Computed values

| compound | symmetry | case | experimental value | theory | remark | result |
|---|---|---|---|---|---|---|
| Ta2Se3 | P21/m | -2.4% biaxial strain in the (100) plane | - | r²SCAN | - | first-shell Ta bond distance (max.) 3.014 Å; εzz (z normal to the (100) plane) 1.528 % |
| ZnTl2SiP4 | I-42m | - | - | GGA-PBEsol | - | compression modulus 70 GPa |
| ScSe | P6_3/mmc | - | ScSe (Fm-3m): volume 20.09 Å³/atom (diffraction) | r²SCAN | - | V/N 21 Å^3/atom |
| Ca3Sn2PbS6 | C2/m | - | - | HSE | doubtful: the gap is so narrow that the bands may be inverted | me* 0.08 m₀ |
| Sc3Cu2Zn | P4/mmm | - | - | AM05 | - | near-Fermi-level density of states (DOS, window half-width ≈ 0.2 eV) 0.777 states/eV per atom |
| SrSnP2O8 | P-3 | - | - | r²SCAN | - | hole conductivity effective mass (directional harmonic mean) 1.919 m₀ |
| CuAgZnSiSTe3 | P1 | biaxial ε∥ = +1.6%, (001) plane | - | rMGGAC | - | theoretical minimum direct band gap 0.921 eV |
| NbTa2C2 | R-3m | in the NbV2C2 lattice | - | HSE | - | theoretical VBM–CBM gap 0.0 eV |
| MoCuAl | P4/nmm | - | - | r²SCAN+SOC | - | near-Fermi-level density of states (DOS, window half-width ≈ 0.4 eV) 0.381 states/eV per atom |
| Ba2SeH2 | I4/mmm | - | - | HSE | - | me* 0.46 m₀ |
| KNaZn2P2 | P4mm | - | - | PET-OMat-S (machine-learned potential) | without LO-TO splitting | maximum zone-center phonon frequency (no LO-TO splitting) 277 cm⁻¹ |
| Cd2SnSiAs4 | I-4 | - | - | r²SCAN | - | frequency of the lowest Γ-point optical mode (negative values denote imaginary frequencies) 47.16 cm⁻¹; direction-averaged lattice contribution to the thermal conductivity at 300 K 6.713 W/(m·K); κph(300 K) perpendicular to the c axis 6.959 W/(m·K); κL,c(300 K) 6.220 W/(m·K); κl,avg (300 K, no isotope scattering) 6.817 W/(m·K) |
| gamma-TiAl | P4/mmm | - | - | r²SCAN+SOC | - | near-Fermi-level density of states (DOS, window half-width ≈ 0.2 eV) 0.792 states/eV per atom; mean Fermi speed 4.107 10⁵ m/s; orientationally averaged unscreened plasma frequency 4.983 eV; Drude ħω_p (ab-plane component) 5.182 eV; intraband plasma energy for polarisation parallel to the c axis 4.561 eV; product of resistivity and electron mean free path, averaged over directions 9.186 10⁻¹⁶ Ω m² |
| Sr2Ru4GaGeAs2 | Amm2 | - | - | PET-OMat-S (machine-learned potential) | - | V/N 20 Å^3/atom |
| MgPo | F-43m | - | - | GGA-PBEsol | - | extraordinary minus ordinary refractive index 0.000 |
| Mg2CdZnO4 | R-3m | - | - | GGA-PBEsol | - | lattice parameter along the a axis 3.072 Å; c 30.38 Å; D_calc 5.826 g/cm3; average nearest-neighbour interatomic distance 2.150 Å; minimum first-shell distance around Mg 2.114 Å; first-shell Mg bond distance (max.) 2.129 Å |
| MgFeNi2C | P4/mmm | - | - | PBEsol+SOC | - | near-Fermi-level density of states (DOS, window half-width ≈ 0.2 eV) 0.512 states/eV per atom; maximum local spin moment 0.382 μ_B; maximum on-site orbital magnetic moment (absolute value) 0.037 μ_B |
| YInCO | P6_3mc | - | - | HSE | - | compression modulus 138 GPa |
| RbAuO2 | C2/m | - | - | LDA | - | theoretical VBM–CBM gap 1.1 eV |
| CdZn3SnO6 | R3m | - | - | HSE | - | V/N 13 Å^3/atom |
| MnIrCoSi | F-43m | at 12 GPa | - | r²SCAN | without LO-TO splitting | maximum zone-center phonon frequency (no LO-TO splitting) 317 cm⁻¹ |
| Pb2SiGe3 | P3m1 | - | - | HSE03 | - | near-Fermi-level density of states (DOS, window half-width ≈ 0.4 eV) 0.108 states/eV per atom |
| Ca2Hf3ZrIr4 | C222 | - | - | r²SCAN | - | average bond length from Zr to its 4 closest atoms 2.685 Å |
| Ag2CdSiSe4 | I-42m | - | - | GGA-PBEsol | - | elastic modulus C33 72.51 GPa; elastic modulus C44 20.26 GPa; Poisson's ratio (Hill) 0.378; polycrystalline longitudinal sound velocity 3.758 km/s; transverse acoustic velocity vT in polycrystalline form 1.663 km/s; Debye characteristic temperature from elastic data 191.2 K |